Calculated properties

monticellite (CaMgO4Si) / vdW-DF2 / lattice constant a 11.268 Å / lattice constant b 6.471 Å / lattice constant c 4.911 Å; vs measured: a = 11.11, b = 6.389, c = 4.828 Å (diffraction, on the paper's own axes)
YTe3 (space group Cmcm) / optB86b-vdW / lattice constant a 4.319 Å / lattice constant b 25.604 Å / lattice constant c 4.327 Å